Calculated properties

With DFT (r2SCAN), we obtain for GaLiSi2N4 in I-4 a ΔE_f of -1.13 eV per atom.

Calculations on InHgPt2 in I4/mmm with DFT (PBE) yield a ΔE_f of -0.18 eV per atom.

Calculations on Cu3Na3Se2S in Cmcm with r2SCAN+rVV10 yield a ΔE_f of -0.74 eV per atom.

With our DFT code (PBE-D4), we obtain for Sn in OFF-type silica with 4 Ge a H2O binding strength of 65.9 kJ/mol, a density of 1.89 g cm⁻³ and a D_f of 6.0 angstrom.

With PET-OMat, on slabs that it relaxed and DFT didn't, we obtain for Al2Be3Ni in R-3m (face: (0 0 1)) an average surface energy of the equilibrium crystal shape from slabs relaxed only with a machine-learning potential of 1.67 J/m2, a surface area contribution of the main facet family to the equilibrium morphology (slabs optimised with an ML potential alone) of 28 %, an equilibrium crystal shape (ECS) flatness with MLFF-only slab relaxation of 1, a Wulff shape elongation (slabs relaxed with an MLIP only) of 1, a Wulff shape sphericity from slabs relaxed only with a machine-learned potential of 0.97 and a fraction of the equilibrium crystal shape covered by {001} facets, from slabs relaxed only with a machine-learned potential of 9 %.

With DFT (r2SCAN), we obtain for PdSrLi in P63/mmc a net magnetization of 0.00 μB/atom.

With VASP (PBEsol), we obtain for Au Σ11(113) with Hf a grain-boundary energy γ_GB of 0.152 J/m2, a work of separation W_sep of 2.36 J/m2, a ΔE_seg of the most weakly bound solute of -0.021 eV and a GB excess volume of 0.513 angstrom.

Calculations on UAs2 in P4/nmm with DFT (PBEsol) yield an energy to promote an f electron to empty band states (Hubbard-I limit) of 3.5 eV.

With hybrid DFT (HSE06), we obtain for InK2O in P-3m1 a calculated E_g of 0.00 eV.

With VASP (PBEsol with hybrid band edges), we obtain for a crystal of SnS grown at anion share 0.1 and a temperature of 700 °C, with sodium doping of 10^19.63 per cm³ a log₁₀(p/cm⁻³) of 19.63, a log10(compensating charge concentration [cm^-3]) of 17.39, a log10 concentration at the solubility limit (at./cm³) of 20.34 and a chemical-potential supersaturation of -0.291 eV.

In the lab, Rh5Sr2B4 (Fmmm) shows a volume of 14.64 Å³/atom (diffraction). With DFT (r2SCAN), we obtain for Rh5Sr2B4 in Fmmm an average volume per atom of 14.3 Å³/atom.

Calculations on Sc2O2Se in P63/mmc with DFT (r2SCAN) yield a ΔE_f of -3.23 eV per atom.